DFT results

At the DFT-HSE06 level, Ca2Ti2SnO8 in C2/m (+3% uniaxial strain along [001], other dimensions held) shows a theoretical smallest direct gap of 4.779 eV, a hole mass (harmonic mean over directions) of 2.488 m_e and a uniaxial stress, positive in tension of 7.695 GPa. At the WC level, Nb5V2 in R-3m, no. 166 shows a theoretical band gap of 0.00 eV. According to DFT-PBEsol, C4H7I2NS2 in Cc, no. 9 (+0.8% [010] uniaxial strain) has a theoretical band gap of 2.25 eV. According to DFT-PBEsol, BaGa5Ir2 in Immm, no. 71 has a density of states within about 0.2 eV of the Fermi level of 0.446 states/eV per atom, a shear modulus (Hill average) of 35.95 GPa, a Young's modulus (Hill average) of 88.27 GPa, a Poisson's ratio (Hill average) of 0.228, a longitudinal speed of sound in a polycrystal of 3.313 km/s and a transverse speed of sound in a polycrystal of 1.967 km/s. According to LMBJ, AlInS2Se in Cmc2_1, no. 36 (biaxially strained by +3% in the (010) plane, cell otherwise fixed) has a hole mass (harmonic mean over directions) of 1.191 m_e. According to DFT-r2SCAN, η-AuSn4 in Ccce, no. 68 has a longest distance from Au to its first shell of neighbours of 2.903 Å. At the DFT-r2SCAN level, InNSn2 in R3m, no. 160 shows a volume of 21.2 Å³/atom. At the WC level, AuGeInSe4 in I-4, no. 82 (remark: without LO-TO splitting) shows a top optical phonon of 264 cm-1. At the SCAN level, ordered Hf0.5Zr0.5N in C2/m, no. 12 (+1% isotropic strain within the (001) plane) shows a theoretical band gap of 0.00 eV. According to DFT-r2SCAN, CoCu4Hf in F-43m, no. 216 (remark: doubtful) has a volume of 13.0 Å³/atom. According to PET-OMat-S (machine-learned potential), cubic CaSiO3 perovskite in Pm-3m (-1.5% uniaxial strain along [001]) has a volume of 9.3 Å³/atom. Experiment gives unstrained CaSiO3 (P-1) a volume of 12.18 Å³/atom (diffraction). According to TASK, ordered GaTe0.25Se0.75 in Cm, no. 8 has a theoretical band gap of 1.82 eV. According to PBEsol+SOC, Cs4IrS4 in C2/m (remark: not the ground state) has a largest spin moment on one atom of 1.225 μB and a largest orbital moment on one atom, in size of 0.305 μB. At the DFT-PBEsol level, SrLa2Cu3Ag3 in P-62m (-0.8% uniaxial strain along [11-20]) shows a density of states within about 0.2 eV of the Fermi level of 0.641 states/eV per atom, an energy relative to the unstrained cell of 0.178 meV/atom and a uniaxial stress, positive in tension of -0.360 GPa. According to DFT-PBEsol, GeInMn in P4/nmm, no. 129 has a density of states within about 0.2 eV of the Fermi level of 0.591 states/eV per atom, a spin polarisation near the Fermi level of 10.49 %, a shear modulus (Hill average) of 50.27 GPa, a Young's modulus (Hill average) of 127.6 GPa, an elastic constant C11 of 133.1 GPa and an elastic constant C12 of 80.95 GPa. At the DFT-r2SCAN level, NbV4Ir in F-43m shows a density of 9.593 g/cm³, a mean distance to the nearest neighbour of 2.604 Å, a lattice constant a of 6.969 Å and a mean distance from the Ir site to its 16 nearest neighbours of 2.922 Å. According to DFT-PBEsol, Ir2LaSiSn in I4mm, no. 107 has a volume of 19.3 Å³/atom. At the DFT-PBEsol level, BiIn2NiPd in P3m1, no. 156 (+1.5% isotropic strain within the (10-10) plane) shows a volume of 20.4 Å³/atom. At the DFT-r2SCAN level, CoNiPt2W2 in P4mm, no. 99 shows an elastic constant C13 of 213.3 GPa, an elastic constant C33 of 368.2 GPa, an elastic constant C44 of 162.6 GPa, a largest spin moment on one atom of 2.036 μB, a Poisson's ratio (Hill average) of 0.292 and a longitudinal speed of sound in a polycrystal of 4.961 km/s. According to r2SCAN+D3(BJ), C10H34N4Na2O22P4 in P-1, no. 2 (remark: doubtful) has a mean electron mass of 5.15 m_e. According to SOGGA, Ge4Sn4S2Te5Se in P2/m (-1.5% biaxial strain in the (001) plane) has a theoretical band gap of 0.00 eV. At the WC level, AlFe3V2 in P4/mmm, no. 123 shows a density of states within about 0.2 eV of the Fermi level of 0.849 states/eV per atom, a spin polarisation near the Fermi level of 52.43 %, a largest spin moment on one atom of 0.888 μB, a magnetocrystalline anisotropy (positive for an easy axis) of -0.002 meV/atom, a magnetocrystalline anisotropy per volume (positive for an easy axis) of -0.035 MJ/m³ and an orbital moment of the most magnetic element of 0.006 μB. At the DFT (LDA) level, Al6AsN2P3 in P3m1, no. 156 shows an energy of formation of -0.64 eV/atom. According to HLE16, C7Si4Ti3 in R3m, no. 160 (+1.6% isotropic strain within the (0001) plane) has a hole mass (harmonic mean over directions) of 2.926 m_e. At the DFT (LDA) level, a 2D sheet of ordered PbSe0.5Te0.5 (remark: doubtful) shows a mean electron mass of 0.14 m_e. According to DFT-r2SCAN, CoLiMgPb in F-43m, no. 216 (constrained to the LiMgPtPb lattice) has a net moment of 0.44 μB/atom. According to r2SCAN+SOC, HfPd8 in I4/mmm, no. 139 (+1% [001] uniaxial strain) has a volume of 15.3 Å³/atom. According to MGGAC, CaCoGe2Ni in I-4m2, no. 119 has a density of states within about 0.2 eV of the Fermi level of 0.458 states/eV per atom, a spin polarisation near the Fermi level of 11.37 % and a largest spin moment on one atom of 1.201 μB. According to HISS, Ge6Mn6Zr in P6/mmm, no. 191 (ferromagnetic alignment) has a net moment of 1.16 μB/atom. According to DFT-HSE06, Ag2Ga2Y in I4/mmm, no. 139 has a density of states within about 0.2 eV of the Fermi level of 0.388 states/eV per atom. According to DFT-PBEsol, Cd4PbSe2Te3 in I-4m2, no. 119 has a mean electron mass of 0.16 m_e. At the DFT-HSE06 level, Ga8P7Sb in I-42m (-0.8% biaxial strain in the (001) plane) shows a lattice constant a of 5.496 Å, a lattice constant c of 22.30 Å, a density of 4.420 g/cm³, a mean distance to the nearest neighbour of 2.376 Å, a shortest distance from Sb to its first shell of neighbours of 2.556 Å and a longest distance from Sb to its first shell of neighbours of 2.556 Å.